Computed values

[HSE06 hybrid DFT] VTiTaC3 (vanadium titanium tantalum carbide) (C2, No. 5): theoretical bandgap = 0.00 eV
[HSE06 hybrid DFT] rock-salt SrS, uniaxial strain ε = -0.8% along [111]: theoretical bandgap = 3.44 eV; vs lab value: unstrained SrS (Fm-3m): band gap 4.1 eV
[r2SCAN meta-GGA] HgTe (C222): theoretical bandgap = 0.00 eV; vs lab value: HgTe (F-43m): band gap 0.0 eV (300 K)
[HSE06 hybrid DFT] B4PAsSb2 (Pmm2): theoretical bandgap = 0.91 eV
[optB88-vdW] intermetallic Nb2VAu2 (Fmmm, No. 69): theoretical bandgap = 0.00 eV
[DFT-LDA] Co3Si (P63/mmc), +2% biaxial strain in the (10-10) plane: theoretical bandgap = 0.00 eV; vs lab value: unstrained Co3Si (phase not stated): band gap 0 eV (metallic, no gap)
[DFT-LDA] LaAgAu2 (I4/mmm), on the lattice of LaRhAu2: theoretical bandgap = 0.00 eV
[HSE06 hybrid DFT] BiSrBS4 (C2/m, No. 12): theoretical bandgap = 2.54 eV
[DFT-LDA] InGeTe2 (R-3m, No. 166), uniaxial strain ε = -1% along [1-100]: theoretical bandgap = 0.00 eV
[HSE06 hybrid DFT] RhAuAg4 (Pmmm): theoretical bandgap = 0.00 eV
[vdW-DF2] Tl2O2FI (Pmm2, No. 25): theoretical bandgap = 0.00 eV
[DFT (PBEsol)] TlRb2NO4 (Imm2, No. 44): theoretical bandgap = 2.77 eV
[MS2] NaGaSe2 (sodium gallium selenide) (P-3m1, No. 164): theoretical bandgap = 1.16 eV
[HSE06 hybrid DFT] Zn2In3GaO8 (zinc indium gallium oxide) (R-3m, No. 166): theoretical bandgap = 3.12 eV
[HISS] Ru2C (ruthenium carbide) (Pnnm, No. 58): theoretical bandgap = 0.00 eV
[AM05] B3GaAlSb5 (R3m, No. 160): theoretical bandgap = 0.00 eV
[HSE06 hybrid DFT] Hf2ZrNi (P4/mmm): theoretical bandgap = 0.00 eV
[DFT (PBEsol)] Ta2W2MoN5 (tantalum tungsten molybdenum nitride) (P3m1, No. 156): theoretical bandgap = 0.00 eV
[HSE06 hybrid DFT] PbSi3CGe3 (Pmm2, No. 25) (remark: doubtful): theoretical bandgap = 0.48 eV
[r2SCAN+D3(BJ)] ZnLaPO (R-3m, No. 166), fixed YZnPO cell: theoretical bandgap = 1.59 eV; vs lab value: unstrained ZnLaPO (phase not stated): optical gap 1.7 eV (direct allowed; weak absorption tail below 3 eV, assigned with bulk data and calculations, optical absorption)
[HISS] NiAs-type SnPt (P6_3/mmc, No. 194), (0001)-plane biaxial strain: -1.5%: theoretical bandgap = 0.00 eV; vs lab value: unstrained SnPt (B8_1, P63/mmc): band gap 0 eV (a metal, no gap)
[HSEsol] intermetallic Nb4Mo (I4/m, No. 87), (001)-plane biaxial strain: -1%: theoretical bandgap = 0.00 eV
[DD-PBE0] SiSe2 (Ibam, No. 72): theoretical bandgap = 3.51 eV; vs lab value: SiSe2 (phase not stated): band gap 2.4 eV
[HSE06+D3] AsSeCl (P3m1), +3% biaxial strain in the (0001) plane, other dimensions held: theoretical bandgap = 1.63 eV